At the r2SCAN level, tetragonal Gd1 P4 Ru4 Sr1 (P4/mmm) shows a volume of 17.1 Å³/atom. According to r2SCAN, YRuGe (P-62m) has a volume of 18.3 Å³/atom. At the HSE06 level, orthorhombic Ba2 O3 Pt1 (Immm) shows a volume of 17.5 Å³/atom. At the r2SCAN level, hexagonal B1 Na1 O4 Ti1 (P-6c2) shows a volume of 11.4 Å³/atom. According to vdW-DF-cx, trigonal Se2 Te1 (P-3m1) has a volume of 26.3 Å³/atom. At the r2SCAN level, Ni9Sn (P4/mmm) shows a volume of 11.3 Å³/atom. At the HSE06 level, orthorhombic Ba1 Cu4 Se4 Sn1 (Amm2) shows a volume of 22.6 Å³/atom. At the PBE level, L21 Pd2TiIn shows a volume of 16.8 Å³/atom. According to PBE, orthorhombic Cu2 Hf1 Li2 S4 (Pma2) has a volume of 20.6 Å³/atom. According to r²SCAN+U, orthorhombic Fe5 Na1 O8 (Pmna) has a volume of 10.8 Å³/atom. According to r²SCAN+U, monoclinic Co6 Li13 O20 Ru1 (P2) has a volume of 8.1 Å³/atom. At the PBE level, rhombohedral C1 Cl1 La2 (R-3m) shows a volume of 23.8 Å³/atom. As measured, C1 Cl1 La2 (R-3m) has a volume of 23.54 Å³/atom (diffraction). According to HSE06, trigonal Ac2 Ca1 F4 Te2 (P-3m1) has a volume of 22.5 Å³/atom. According to r²SCAN+rVV10, tetragonal Cs2 Mg1 Se4 Si1 (I-42m) has a volume of 30.9 Å³/atom. According to r2SCAN, MnVF6 (P21/c) has a volume of 13.3 Å³/atom. At the r2SCAN level, orthorhombic O1 Ra2 Se1 (Pmmn) shows a volume of 32.5 Å³/atom.